Computed values

We ran PBEsol on FeNiP in #189 and found that its mass density is 7.634 g cm⁻³, its mean nearest-neighbour distance is 2.208 Å, its lattice parameter along the a axis is 5.707 Å, its cell length c is 3.367 Å and its avg. NN distance at the P site (9 neighbors) is 2.305 Å.
We ran HSE06 on Pb2HfZrO6 in P4/mmm (on the lattice of Pb2HfTiO6) and found that its calculated minimum direct band gap is 3.436 eV.
When Sr$_3$Ca$_3$Zn$_2$ in #47 is calculated with r2SCAN, the cell volume per atom is 38 Å^3/atom.
When CaMgGe in #189 (+0.8% uniaxial strain parallel to [0001]) is calculated with PBEsol, the calculated electronic band gap is 0.0 eV.
We ran LDA on alpha-KrF$_2$ and found that its lowest zone-center optical phonon frequency (negative if imaginary) is 155.2 cm^-1.
When SrPtF6 in Fm-3m (+3% biaxial strain in the (001) plane) is calculated with r2SCAN, the total energy per atom referenced to zero strain is 12.64 meV atom⁻¹ and the average in-plane stress (tensile positive) is 3.408 GPa.
When Ga$_3$In$_2$SbN$_3$As$_3$ in #157 is calculated with PBEsol, the heat of formation is 0.0 eV per atom.
As measured, BiTe (Fm-3m) has a volume of 33.85 Å³/atom (diffraction). When BiTe in #225 is calculated with vdW-DF3-opt2, the cell volume per atom is 34 Å^3/atom.
When CaFeSi$_2$ in #63 (at 10 gigapascals) is calculated with r2SCAN, the mean density of states in a window of roughly ±0.2 eV centred on E$_F$ is 0.555 states/eV per atom and the largest on-site spin moment is 1.525 μB.
We ran PBEsol on Cr$_2$Fe in #69 and found that its mean density of states in a window of roughly ±0.2 eV centred on E$_F$ is 0.860 states/eV per atom, its Fermi-surface average of v$_F$ is 3.767 10⁵ m/s, its degree of spin polarisation around E$_F$ is 11.11 % and its largest on-site spin moment is 1.914 μB.
When TaNb2W4Mo in R-3m is calculated with HSE06 (remark: without LO-TO splitting), the highest optical phonon frequency at Γ is 255 cm^-1.
When Sc$_2$AsSb in #166 (P2/m atomic arrangement with 50% mixed pairs) is calculated with HSE06, the calculated electronic band gap is 0.0 eV.